DFT results

compound & symmetry & method & remark & mean atomic volume [Å^3/atom] & measured \\
\hline
ZrNbFe4 & F-43m & DFT (PBEsol) & - & 13.2 & - \\
AgNO3 & P21212 & MACE-MPA-0+D3(BJ) (machine-learned potential) & doubtful: it relaxed to a cell whose proportions differ from the given one's by over 8% & 13.8 & AgNO3 (Pbca): volume = 12.97 Å³/atom (diffraction) \\
ordered SrSe0.75Te0.25 & Pmmm & DFT (PBEsol) & - & 31.3 & - \\
Co2ZnGe & P4/mmm & PET-OMat-S (machine-learned potential) & - & 12.0 & - \\
Ta2Co5NiAl4 & I4/mmm & hybrid DFT (HSE06) & - & 12.1 & - \\
Sr2PbB3P3O15 & C2 & DFT (r2SCAN) & - & 11.7 & - \\
Zr3Mn3Ir3SiGe2 & Imm2 & hybrid DFT (HSE06) & - & 14.6 & - \\
TaMn5Al4 & P4/mmm & DFT (r2SCAN) & doubtful & 14.4 & - \\
CaMnF6 & C2/m & SevenNet-0+D3(BJ) (machine-learned potential) & - & 15.0 & - \\
TaMo3C2N2 & P-6m2 & DFT (PBEsol) & - & 10.2 & - \\
CoPdNi & C2/m & r2SCAN+rVV10 & - & 12.1 & - \\
TaNb2W8 & C2/m & PET-OMat-S (machine-learned potential) & - & 16.7 & - \\
Ba2MgH6 & Fm-3m & PET-MAD-S 1.6 (machine-learned potential) & - & 14.7 & - \\
HfZr3CN3 & P4mm & DFT (r2SCAN) & - & 12.2 & - \\
NbO2 & P-1 & DFT (PBEsol) & - & 12.5 & NbO2 (I41/a): volume = 11.68 Å³/atom (diffraction) \\
LaAu2GaSn & P4/nmm & DFT (PBEsol) & - & 22.0 & - \\
Ti2Ta2Zn & Fmmm & DFT (PBEsol) & - & 16.5 & - \\
MgLaAgSi2 & I-4m2 & r2SCAN+SOC & - & 20.4 & - \\
AgSi2As3 & Cc & DFT (PBEsol) & - & 22.0 & - \\
SrScAgSe3 & Cmcm & DFT (PBEsol) & - & 23.2 & - \\
Tl2MnCl2Br4 & I4/mmm & SevenNet-0 (machine-learned potential) & - & 30.6 & - \\
K5AuP2 & R-3m & DFT (PBEsol) & - & 29.3 & K5AuP2 (P63/mmc): volume = 32.18 Å³/atom (diffraction) \\
ordered CdS0.4Se0.6 & Imm2 & DFT (PBEsol) & - & 26.8 & - \\
Au3Cu7 & C2/m & DFT (r2SCAN) & - & 13.4 & - \\
BeMgGe2N4 & Ama2 & SevenNet-0 (machine-learned potential) & - & 10.7 & - \\
Mn3FeC4 & Pmm2 & MACE-MPA-0 (machine-learned potential) & - & 9.1 & - \\
ordered Ni2AlSi2.5Ge0.5 & P1 & DFT (PBEsol) & - & 13.1 & - \\
Zr2Rh2Au & P4/mbm & PET-OMAD-S (machine-learned potential) & - & 17.5 & - \\
BaTa2Se2S4 & Cm & hybrid DFT (HSE06) & - & 27.9 & - \\
BaSrAgSb & F-43m & DFT (PBEsol) & - & 32.3 & - \\
Ta2Nb3Ru & Cmmm & SevenNet-0 (machine-learned potential) & - & 17.6 & - \\
MnFeCo3Pd3 & C2/m & MACE-MPA-0 (machine-learned potential) & - & 13.3 & - \\